- Na2AlH5 (P4/mmm), +3.6% biaxial strain in the (110) plane: DFT (PBEsol) average electron effective mass 0.43 m_0
- elemental selenium (R-3m): r2SCAN+D3(BJ) (remark: doubtful) cell parameter a 3.419 Å
- GaBiSe4 (Cmmm): HSE06 hybrid DFT (remark: doubtful: it includes the strain energy of another functional's geometry) ΔH_f 0.0 eV/atom
- PbZn3Se3Te (Pmm2): PET-OMAD-S (machine-learned potential) ΔH_f -0.5 eV/atom
- Cs3SF (Pm-3m): evGW@r2SCAN (remark: doubtful: the result may have an error that comes from the set-up or the analysis) onset energy of strong light absorption (abs. coeff. 10/μm) 4.943 eV, reflectance R at λ = 589 nm 7.915 %, refractive index at 589 nm 1.783, refractive index at 193 nm 1.835, k (193 nm) 1.376
- SbPOCl8 (Pnma), at 1.5 GPa: rev-vdW-DF2 volume per atom 24 A^3/atom; vs measured: SbPOCl8 (Pnma) at ambient pressure: volume 26.86 Å³/atom (diffraction)
- InGa5P3As3 (Pmm2): SevenNet-0 (machine-learned potential) ΔH_f -0.4 eV/atom
- Cd6Ag2Ga (P-3m1): DFT (PBEsol) volume per atom 19 A^3/atom
- K4Ca4AsP3 (P-1): DFT (PBEsol) (remark: doubtful) hole effective mass (harmonic mean over directions) 1.268 m_0
- NaIn2I3 (Immm): SevenNet-0 (machine-learned potential) bulk modulus 13 GPa
- Co3Sn2 (P4/mmm): optPBE-vdW (remark: doubtful) mean density of states in a window of roughly ±0.2 eV centred on E_F 1.167 states/eV per atom, spin polarisation in the vicinity of the Fermi level -56.35 %
- PrMo2Si2C (P4/mmm), -0.75% biaxial strain in the (001) plane: r2SCAN meta-GGA mean density of states in a window of roughly ±0.2 eV centred on E_F 0.461 states/eV per atom, elastic strain energy 2.576 meV per atom, direction-averaged in-plane stress σ_ip (positive for tension) -3.381 GPa
- PtTi (R-3m): HSE06 hybrid DFT (remark: doubtful: it includes the strain energy of another functional's geometry) structural energy difference relative to the P213 form 271.3 meV per atom
- BaTeBr6 (C2/m): DD-r2SCANH calculated band gap 2.1 eV
- PbMgSSe (R-3m): PET-MAD-S 1.6 (machine-learned potential) (remark: without LO-TO splitting) maximum zone-center phonon frequency (no LO-TO splitting) 319 cm^-1
- Ti4CrN5 (R-3m): BEEF-vdW mean density of states in a window of roughly ±0.2 eV centred on E_F 0.416 states/eV per atom, spin polarisation in the vicinity of the Fermi level -7.80 %, largest local magnetic moment (spin contribution) 2.371 Bohr magnetons
- Sc4PbAsTe2 (P2/m): PET-OMat-S (machine-learned potential) ΔH_f -1.0 eV/atom
- Ni12AlSi3 (P4/mmm), +3% uniaxial strain along [001]: PET-OMat-S (machine-learned potential) volume per atom 11 A^3/atom
- Cu3VS3Te (R3m): OFR2 hole effective mass (harmonic mean over directions) 0.582 m_0
- In2Al5As6Sb (R3m), +1.5% uniaxial strain along [1-100], other dimensions held: PET-MAD-S 1.6 (machine-learned potential) elastic strain energy 1.876 meV per atom, σ_uniaxial (tensile > 0) 1.589 GPa
- TaPd (P4/nmm), +1% uniaxial strain along [100]: WC calculated band gap 0.0 eV
- NaLi2MoO4 (I-42m): RPA@r2SCAN ΔH_f -2.0 eV/atom
- RuFeCoGa (P4/nmm): DFT (PBEsol) mass density 9.800 g cm⁻³, average nearest-neighbor distance ⟨d_NN⟩ 2.480 Å
- SrPd5 (F-43m): PET-OMat-S (machine-learned potential) ΔH_f -0.3 eV/atom